{"compound": "InRh₆Ir", "space_group": "P4/mmm", "system": "under uniaxial strain of +3% in the [001] direction", "method": "DFT-r2SCAN", "cell parameter a [angstrom]": 3.824, "unit cell dimension c [angstrom]": 8.038, "ρ_calc [g/cm3]": 13.06, "mean NN distance [angstrom]": 2.692, "shortest center-to-vertex distance in the Ir coordination polyhedron [angstrom]": 2.689, "longest Ir–neighbour distance in the first coordination sphere [angstrom]": 2.704}
{"compound": "IrFeYSi₂", "space_group": "I4̄m2", "system": "(001)-plane biaxial strain: +2%", "method": "DFT-r2SCAN", "cell parameter a [angstrom]": 4.099, "unit cell dimension c [angstrom]": 9.556, "ρ_calc [g/cm3]": 8.130, "mean NN distance [angstrom]": 2.508, "shortest center-to-vertex distance in the Y coordination polyhedron [angstrom]": 3.148, "longest Y–neighbour distance in the first coordination sphere [angstrom]": 3.154}
{"compound": "Zn₆CuRuSr₂", "space_group": "C2/m", "system": "(001)-plane biaxial strain: +2%", "method": "DFT-r2SCAN", "cell parameter a [angstrom]": 11.34, "b lattice parameter [angstrom]": 6.571, "unit cell dimension c [angstrom]": 6.745, "ρ_calc [g/cm3]": 5.832, "mean NN distance [angstrom]": 2.565, "shortest center-to-vertex distance in the Sr coordination polyhedron [angstrom]": 3.336}
{"compound": "Ga3AlSe3S", "space_group": "P3m1", "system": "-0.75% biaxial strain in the (0001) plane", "method": "HSE06+D3", "cell parameter a [angstrom]": 3.681, "unit cell dimension c [angstrom]": 32.77, "ρ_calc [g/cm3]": 4.363, "mean NN distance [angstrom]": 2.413, "shortest center-to-vertex distance in the Ga coordination polyhedron [angstrom]": 2.357, "longest Ga–neighbour distance in the first coordination sphere [angstrom]": 2.503}
{"compound": "TiBaAs₂O₈", "space_group": "C2/m", "method": "DFT-HSE06", "cell parameter a [angstrom]": 8.471, "b lattice parameter [angstrom]": 5.441, "unit cell dimension c [angstrom]": 7.841, "ρ_calc [g/cm3]": 4.263, "mean NN distance [angstrom]": 1.790, "lattice angle β of the conventional cell [deg]": 93.64}
{"compound": "Bi₂ScSeS₃Cl", "space_group": "Cm", "method": "DFT-HSE06", "cell parameter a [angstrom]": 12.69, "b lattice parameter [angstrom]": 3.834, "unit cell dimension c [angstrom]": 9.638, "ρ_calc [g/cm3]": 5.506, "mean NN distance [angstrom]": 2.688, "lattice angle β of the conventional cell [deg]": 120.0}
{"compound": "Ti₄Sn₃SrO₁₂", "space_group": "Amm2", "system": "under uniaxial strain of -1% in the [010] direction", "method": "DFT-r2SCAN", "cell parameter a [angstrom]": 7.651, "b lattice parameter [angstrom]": 7.517, "unit cell dimension c [angstrom]": 9.285, "ρ_calc [g/cm3]": 5.144, "mean NN distance [angstrom]": 1.957, "shortest center-to-vertex distance in the Sn coordination polyhedron [angstrom]": 2.263}
{"compound": "epsilon1-copper germanide", "space_group": "Pmmn", "method": "DFT-r2SCAN", "cell parameter a [angstrom]": 4.178, "b lattice parameter [angstrom]": 5.237, "unit cell dimension c [angstrom]": 4.529, "ρ_calc [g/cm3]": 8.824, "mean NN distance [angstrom]": 2.570, "shortest center-to-vertex distance in the Cu coordination polyhedron [angstrom]": 2.562, "expt.": "a = 4.2 Å (on the paper's own axes)"}
{"compound": "Mo₄TaSe₁₀", "space_group": "P1", "system": "pressure: 4.5 GPa", "method": "r2SCAN+D3(BJ)", "cell parameter a [angstrom]": 5.721, "b lattice parameter [angstrom]": 6.351, "unit cell dimension c [angstrom]": 8.736, "ρ_calc [g/cm3]": 7.863, "mean NN distance [angstrom]": 2.510, "shortest center-to-vertex distance in the Ta coordination polyhedron [angstrom]": 2.535}
{"compound": "Co₅Tb₂LiB₂", "space_group": "P4/mbm", "method": "DFT-PBE", "cell parameter a [angstrom]": 9.115, "unit cell dimension c [angstrom]": 3.063}
{"compound": "Ge₆Se₅Te", "space_group": "C2/m", "system": "under uniaxial strain of -1.5% in the [100] direction", "method": "DFT-r2SCAN", "cell parameter a [angstrom]": 13.10, "b lattice parameter [angstrom]": 4.055, "unit cell dimension c [angstrom]": 11.54, "ρ_calc [g/cm3]": 5.687, "mean NN distance [angstrom]": 2.658, "shortest center-to-vertex distance in the Se coordination polyhedron [angstrom]": 2.561}
{"compound": "Rh3Cu7", "space_group": "Cm", "method": "DFT-PBEsol", "cell parameter a [angstrom]": 15.53, "b lattice parameter [angstrom]": 2.609, "unit cell dimension c [angstrom]": 6.168, "ρ_calc [g/cm3]": 10.31, "mean NN distance [angstrom]": 2.522, "lattice angle β of the conventional cell [deg]": 103.8}
{"compound": "orthorhombic CuSrO₂", "system": "pressure: 10 GPa", "method": "DFT-r2SCAN", "cell parameter a [angstrom]": 3.388, "b lattice parameter [angstrom]": 16.02, "unit cell dimension c [angstrom]": 3.853, "ρ_calc [g/cm3]": 5.816, "mean NN distance [angstrom]": 2.015, "shortest center-to-vertex distance in the Cu coordination polyhedron [angstrom]": 1.872, "expt.": "CuSrO2 (Cmcm) at ambient pressure: density 5.32 g/cm³ (single crystal, X-ray density); CuSrO2 (orthorhombic zigzag-chain, Cmcm): a = 3.577, b = 16.342, c = 3.918 Å (single crystal, Cmcm setting, on the paper's own axes)"}
{"compound": "ordered Ba₁.₅Sr₀.₅MgSi₂O₇", "space_group": "Cm", "system": "under uniaxial strain of +3% in the [010] direction", "method": "DFT-HSE06", "cell parameter a [angstrom]": 11.43, "b lattice parameter [angstrom]": 11.96, "unit cell dimension c [angstrom]": 5.299, "ρ_calc [g/cm3]": 4.056, "mean NN distance [angstrom]": 1.826, "shortest center-to-vertex distance in the Ba coordination polyhedron [angstrom]": 2.643}
{"compound": "C₁₄H₈ClNO₂", "space_group": "P2₁2₁2₁", "system": "pressure: 4.5 GPa", "method": "r2SCAN+D3(BJ)", "cell parameter a [angstrom]": 6.541, "b lattice parameter [angstrom]": 6.580, "unit cell dimension c [angstrom]": 20.71, "ρ_calc [g/cm3]": 1.920, "mean NN distance [angstrom]": 1.181, "shortest center-to-vertex distance in the Cl coordination polyhedron [angstrom]": 1.722, "expt.": "C14H8ClNO2 (P212121): a = 6.819, b = 7.706, c = 21.749 Å (294 K, diffraction, on the paper's own axes)"}
{"compound": "CuSr₂O₂ClBr", "space_group": "I4mm", "method": "DFT-r2SCAN", "cell parameter a [angstrom]": 3.970, "unit cell dimension c [angstrom]": 16.80, "ρ_calc [g/cm3]": 4.843, "mean NN distance [angstrom]": 2.451}